## ZrSi2O6 (space group C222), uniaxial strain ∥ [100]: +1%
PBE results
longest O–X distance (X = first-shell neighbor): 1.633 Å
mean strain normal to the load axis: -0.354 %

## InAl2P3 (space group Pmm2), -3.6% (010) biaxial strain, out-of-plane dimension fixed
HSE06@PBE results
calculated minimum direct energy gap: 1.881 eV

## VMo3P4 (space group Pmm2)
PET-MAD-S 1.6 (machine-learned potential) results
mean atomic volume: 14.1 Å^3/atom

## ordered Zn0.5Cd0.5Cl2, sheet
PBEsol results
electron affinity: 3.65 eV

## ordered Hg0.5Zn0.5S (space group R3m), +3% (0001) biaxial strain, out-of-plane dimension fixed
PBE results
wavenumber of the lowest-lying optical phonon at the Brillouin zone centre (negative if imaginary): 39.21 1/cm

## Nb5P6 (space group P63/mcm)
PET-OMat-S (machine-learned potential) results
remark: without LO-TO splitting
highest Γ-point phonon frequency: 397 1/cm

## CuCoS2 (space group P-6m2)
LDA results
average DOS within approximately ±0.4 eV of the Fermi level: 0.809 states/eV per atom
DOS spin polarization near EF: -35.73 %
maximum local spin moment: 1.319 μB

## Li3FeN2 (space group Ibam), [001], [100] shear strain component = +1.8%
PBE results
average DOS within approximately ±0.4 eV of the Fermi level: 0.355 states/eV per atom
DOS spin polarization near EF: -40.41 %
maximum local spin moment: 0.804 μB
ΔE vs. the undeformed cell: 0.479 meV per atom
shear stress τ: 0.965 GPa

## NbWCN (space group Pmn21)
r2SCAN+SOC results
average DOS within approximately ±0.4 eV of the Fermi level: 0.114 states/eV per atom

## ordered PbS0.5Se0.5 (space group P3m1)
PBEsol results
remark: doubtful
heat of formation: -0.41 eV per atom

## nevskite (BiSe)
PBE+D3(BJ) results
mean atomic volume: 29.1 Å^3/atom
measured: BiSe (Fm-3m): volume 26.87 Å³/atom (diffraction)

## InGe (space group I-4m2)
PBEsol results
volumetric mass density: 7.091 g/cm^3
mean nearest-neighbour (NN) spacing: 2.816 Å
a: 5.433 Å
unit cell dimension c: 2.974 Å
mean distance d_avg of the 6 nearest atoms from the In site: 2.869 Å

## CoPd2NiGe4 (space group Pm)
MACE-MPA-0 (machine-learned potential) results
wavenumber of the lowest-lying optical phonon at the Brillouin zone centre (negative if imaginary): 79.62 1/cm

## ZrSSe (space group P3m1), +2.4% uniaxial strain along [11-20]
optB88-vdW results
mean atomic volume: 24.6 Å^3/atom

## ordered Ga0.5Al0.5N (space group P3m1), ε_biax = +1% in the (0001) plane
PBE results
calculated Eg: 2.64 eV

## wurtzite GaAs, ε_biax = -1.2% in the (0001) plane
PET-OMat-S+D3(BJ) (machine-learned potential) results
ΔE vs. the undeformed cell: 3.398 meV per atom
mean in-plane stress σ∥ (positive = tensile): -1.992 GPa

## ordered Si0.5Ge0.5 (space group P3m1), +3% (0001) biaxial strain, out-of-plane dimension fixed
Tersoff (force field) results
ΔE vs. the undeformed cell: 24.42 meV per atom
mean in-plane stress σ∥ (positive = tensile): 5.741 GPa

## wurtzite InN (space group P63mc)
PET-MAD-S 1.6 (machine-learned potential) results
shear modulus (VRH average): 54.51 GPa
E_VRH: 144.7 GPa
C11: 220.2 GPa
C12: 111.6 GPa
C13: 91.65 GPa
C33: 223.9 GPa
measured: C12 104 GPa (298 K); InN (P63mc): C11 225 GPa (film, grazing-incidence inelastic x-ray scattering), C13 108 GPa (film, grazing-incidence inelastic x-ray scattering), C33 265 GPa (film, grazing-incidence inelastic x-ray scattering)

## SnO (space group Pmn21), uniaxial strain ∥ [001]: +1%
rSCAN results
calculated Eg: 1.57 eV
measured: unstrained SnO (P4/nmm): band gap 0.7 eV (indirect, approximate)

## cubic double perovskite Sr2CrReO6, ε_biax = +1% in the (001) plane
MACE-MPA-0 (machine-learned potential) results
ΔE vs. the undeformed cell: 1.937 meV per atom
mean in-plane stress σ∥ (positive = tensile): 2.426 GPa

## L21 Ni2MnSi
PBE results
magnetic moment: 0.94 μB per atom

## ZnSe (space group F-43m), on the lattice of ZnS
PBE results
calculated Eg: 1.80 eV
measured: unstrained ZnSe (phase not stated): band gap 2.7 eV (300 K, direct; zincblende and wurtzite not distinguished)

## CoPtSi4 (space group P4/mmm), lattice parameters set to CoNiSi4 values
revTPSS results
average DOS within approximately ±0.2 eV of the Fermi level: 0.188 states/eV per atom

## Ga2InN3 (space group P-3m1), +1% uniaxial strain along [11-20]
PBE results
mean atomic volume: 10.9 Å^3/atom

## Fe2CoNi (space group P2/m), +2% uniaxial deformation along [010], cell otherwise fixed
PBEsol results
magnetic moment: 1.88 μB per atom

## ordered Hf0.75Ti0.25O2 (space group P-43m)
PBEsol results
remark: without LO-TO splitting
highest Γ-point phonon frequency: 734 1/cm

## KCdSb (space group P4/nmm), -3% biaxial strain in the (001) plane
PBE results
mean atomic volume: 31.6 Å^3/atom

## BPO4 (space group P1), ε_biax = -3% in the (001) plane
PBEsol results
a: 4.326 Å
cell length b: 4.388 Å
unit cell dimension c: 10.29 Å
volumetric mass density: 3.067 g/cm^3
mean nearest-neighbour (NN) spacing: 1.458 Å
shortest O–X distance (X in the first shell): 1.337 Å
measured: unstrained BPO4 (I-4): density 2.81 g/cm³

## LiTlSnP2 (space group P-4m2)
MACE-MPA-0 (machine-learned potential) results
mean atomic volume: 28.2 Å^3/atom

## α-Sn (space group Fd-3m)
PBEsol results
bulk modulus: 42 GPa
measured: bulk modulus 42.6 GPa (α (diamond cubic))

## PbO, sheet, +1.2% uniaxial strain in its plane, at right angles to a shortest lattice vector
PBE results
me*: 0.43 m_0

## TaMoPt2Se8 (space group P-6m2)
LDA results
average DOS within approximately ±0.4 eV of the Fermi level: 0.546 states/eV per atom